formula  symmetry  system  functional  remark  cell volume per atom [A^3/atom]  experimental value
Pt₂O  #164  -  MACE-MPA-0 (machine-learned potential)  doubtful: it relaxed to a cell whose proportions differ from the given one's by over 8%  13.5  -
YNi₂P₂  #139  -  PET-MAD-S 1.6 (machine-learned potential)  -  14.0  -
TaMo₇  #12  at 8 GPa  DFT (LDA)  -  14.8  -
Ta₄WC₅  #166  (0001) in-plane biaxial strain of -1.5%  DFT-PBE  -  10.9  -
MgCr₄S₈  #160  -  DFT-PBE  -  18.3  -
Li2V3O4F4  Pm  -  PBE+U  -  11.5  -
Na4AgF3Br2  Immm  +1% uniaxial strain along [010]  PET-MAD-S 1.6+D3(BJ) (machine-learned potential)  -  17.9  -
CdSnO3  C2/m  -2% biaxial strain in the (001) plane  PET-OMAD-S (machine-learned potential)  -  12.9  -
CuPt-ordered InGaSb₂  -  -  DFT-PBE  -  33.0  -
anatase (TiO₂)  -  (110) in-plane biaxial strain of +0.5%  PET-OMAD-S (machine-learned potential)  -  11.3  unstrained TiO2 (I41/amd): volume = 11.37 Å³/atom (298 K, diffraction)
Pd3Ni5Ge2Si2  P3m1  -  PET-OMat-S (machine-learned potential)  -  13.1  -
Al₂NP  #160  (0001) in-plane biaxial strain of +0.75%  CHGNet 0.3.0 (machine-learned potential)  doubtful: it relaxed to a cell whose proportions differ from the given one's by over 8%  15.3  -
InGaSTe  #6  -  DFT-PBE  -  31.1  -
PbSi₅Ge₅C  #8  -  PET-OMAD-S (machine-learned potential)  -  20.5  -
Al₃AsSb₂  #119  -  WC  -  27.0  -
Pt2Mo-type VNi2  Immm  at 4.5 GPa  PET-OMAD-S (machine-learned potential)  -  10.8  VNi2 (Immm) at ambient pressure: volume = 11.57 Å³/atom (diffraction)
PbSiCO  P3m1  -  rev-vdW-DF2  -  14.6  -
TaNbWC3  P3m1  -  DFT-r2SCAN  -  10.9  -
TaVN2  P-6m2  -1% biaxial strain in the (0001) plane  DFT-PBEsol  -  9.4  -
PtNiGe₂  #26  (001) in-plane biaxial strain of -2.4%  PET-MAD-S 1.6 (machine-learned potential)  -  14.6  -
Pb₂HfSnO₆  #123  at 15 GPa  DFT-PBEsol  -  12.7  -
HfTa₂O₆  #164  -  DFT-PBE  -  10.6  -
In₂Te₃  #44  +2% axial strain in the [001] direction  DFT-PBE  -  38.7  unstrained In2Te3 (F-43m): volume = 35.18 Å³/atom (diffraction)
Cd5PbS6  Cm  -  DFT-PBE  -  27.6  -